{"formula": "SrTi2H6 (strontium titanium hydride)", "sg": "Cm", "xc": "r²SCAN", "E_form [eV atom⁻¹]": -0.5}
{"formula": "Co-Ga-Al compound CoGaAl2", "sg": "Cm", "xc": "r²SCAN", "total magnetic moment per atom [μ_B/atom]": 0.0}
{"formula": "GaAlP2", "sg": "P-4m2", "xc": "r²SCAN", "E_form [eV atom⁻¹]": -0.6}
{"formula": "Ti3Ta3Mn6Ge5Si", "sg": "Amm2", "xc": "r2SCAN+DMFT at 600 K with a fixed double counting", "spectral weight on magnetic ions normalised to the total at the poorer edge of the DMFT energy gap, assigned 0 if there is no gap or a broad band sets it [%]": 0.00}
{"formula": "Cs2SrCdI6 (cesium strontium cadmium iodide)", "sg": "R3", "case": "(10-11) face", "xc": "r2SCAN+rVV10", "surface energy σ [J m-2]": 0.2}
{"formula": "ZnFeO2 (zinc iron oxide)", "sg": "Pmc21", "xc": "spin-polarised G₀W₀@HSE06", "HSE06+G0W0 offset of the lowest empty d level above the conduction band minimum [eV]": 2.99}
{"formula": "ilmenite-type ZnSiO3", "sg": "R-3", "xc": "HSE", "Young's modulus E from the HSE06 hybrid functional [GPa]": 207, "HSE06 shear modulus G [GPa]": 78, "bulk modulus [GPa]": 210, "observed": "bulk modulus 216 GPa (ilmenite, static compression XRD)"}
{"formula": "Bi2Mg8Te5 (bismuth magnesium telluride)", "sg": "C2", "case": "carriers: holes", "xc": "PBEsol, with the gap widened to HSE06's", "electronic dielectric constant with a scissor shift to the HSE06 band gap": 6.3, "static dielectric constant with the band gap corrected to the HSE06 value": 9.7}
{"formula": "Ba2(AsO4)F", "sg": "C2/m", "xc": "r2SCAN+rVV10", "total magnetic moment per atom [μ_B/atom]": 0.0}
{"formula": "ScZrN (scandium zirconium nitride)", "sg": "R-3m", "xc": "r²SCAN", "remark": "the magnetic order is undecided", "total magnetic moment per atom [μ_B/atom]": 0.0}
{"formula": "Mg3Be2(CN2)5", "sg": "C2/m", "xc": "r²SCAN", "density [g cm⁻³]": 2.06, "energy relative to competing phases [meV per atom]": 113, "crystal binding energy relative to isolated atoms [eV atom⁻¹]": 5.51}
{"formula": "Mg2Sc3ZrON5", "sg": "Pm", "xc": "r²SCAN", "E_form [eV atom⁻¹]": -2.1}
{"formula": "zircon-type LuPO4", "xc": "AFQMC on the volume (with the RPA's size correction and r2SCAN's curve)", "AFQMC equilibrium volume [Å^3/atom]": 11.59, "observed": "volume 11.45 Å³/atom (diffraction)"}
{"formula": "NiB8 (nickel boride)", "sg": "Pm", "xc": "r²SCAN", "E_form [eV atom⁻¹]": 0.1}
{"formula": "LiBa2Ti5O13 (lithium barium titanium oxide)", "sg": "Cm", "xc": "r2SCAN+U", "V/N [Å^3/atom]": 13}
{"formula": "ScTeI7", "sg": "P-1", "xc": "r2SCAN+rVV10", "computed electronic band gap [eV]": 1.7}